DFT results

crystal	space group	system	functional	result	experiment
NaCl3	Pc	-	DFT-HSE06	calculated electronic band gap 3.89 eV	-
rutile manganous fluoride	P4_2/mnm	-	r²SCAN+rVV10	density 4.00 g cm⁻³; E_compound − E_competing phases -159 meV per atom; cohesive energy E_c 4.65 eV per atom	density = 3.98 g/cm³ (single crystal), cohesive energy = 4.44 eV per atom (heats of formation)
Lu3Pt	Pm-3m	-	DFT-PBE	magnetic moment 0.00 μB/atom	-
GdH5Y2	I-4m2	-	DFT-r2SCAN	maximum local magnetic moment 6.92 μB; net magnetization 0.00 T; spin polarization ratio at the Fermi energy (absolute value) 0.0 %; FM stabilisation energy against the most favourable competing order -70 meV per magnetic atom	-
LiInMo3O8	P3m1	-	r²SCAN+U	mean atomic volume 11.0 Å³ per atom	-
CaGeMn	P4/nmm	-	DFT-r2SCAN	ΔE_f -0.62 eV per atom	-
BiGdRh	Pnma	-	DFT-r2SCAN	ΔE_f -0.78 eV per atom	-
O5TiV2	C2/c	-	DFT-r2SCAN	mean atomic volume 10.4 Å³ per atom	-
ReIrSi3	Pcca	-	DFT-r2SCAN	calculated electronic band gap 0.80 eV	-
BrLaTe	P4/nmm	-	r²SCAN+D4	magnetic moment 0.00 μB/atom	-
Br5Pb2Rb	I4/mcm	-	r²SCAN+rVV10	mean atomic volume 31.7 Å³ per atom	volume = 32.05 Å³/atom (diffraction)
Rb2AgGaF6	Fm-3m	-	DFT-r2SCAN	density 4.82 g cm⁻³; E_compound − E_competing phases -26 meV per atom; cohesive energy E_c 3.94 eV per atom	-
BeLi2O2	I-42d	-	DFT-HSE06	calculated electronic band gap 7.48 eV	-
CoGaPt2	P4/mmm	-	DFT-r2SCAN	ΔE_f -0.41 eV per atom	-
MnVO3	Cc	-	DFT-r2SCAN	density 5.02 g cm⁻³; E_compound − E_competing phases 47 meV per atom; cohesive energy E_c 5.64 eV per atom; N(E_F) 0.14 per eV per atom	-
Bi3F6N	Pbcm	-	r²SCAN+rVV10	mean atomic volume 14.4 Å³ per atom	-
Cs2NaInCl6	Fm-3m	-	HSEsol	magnetic moment 0.00 μB/atom	-
CoCrF6	P2_1/c	-	r²SCAN+U fit to orders, Monte Carlo	Néel temperature T_N from a fit to the energies of magnetic orderings 208 K	-
B2O3 (diboron trioxide)	Pbcn	nonmagnetic calculation	DFT-r2SCAN	density 3.09 g cm⁻³; cohesive energy E_c 6.70 eV per atom	B2O3 (amorphous): density = 1.85 g/cm³ (glass); B2O3 (phase not stated): cohesive energy = 3145.7 kJ/mol (298 K, enthalpy of atomisation at 298.15 K)
cubic aluminium arsenide	-	-	DFT-HSE06	ΔE_f -0.61 eV per atom	formation enthalpy = -27.8 kcal/mol (298 K)
KVO3 (potassium vanadium trioxide)	Pnma	-	DFT-r2SCAN	magnetic moment 0.00 μB/atom	-
ZrV2H4	I41/a	-	r²SCAN+D4	ΔE_f -0.41 eV per atom	-
CuGe4Ho2O12	P-1	-	DFT-r2SCAN	mean atomic volume 13.1 Å³ per atom	volume = 13.06 Å³/atom (diffraction)
ε-NiIn	P6/mmm	double counting: fixed, kelvin: 600	PBEsol+DMFT at 600 K with a fixed double counting	minimum of the magnetic-ion character at the VBM and at the CBM (DMFT, 0 if gapless or if the gap is set by a wide band) 0.0 %	-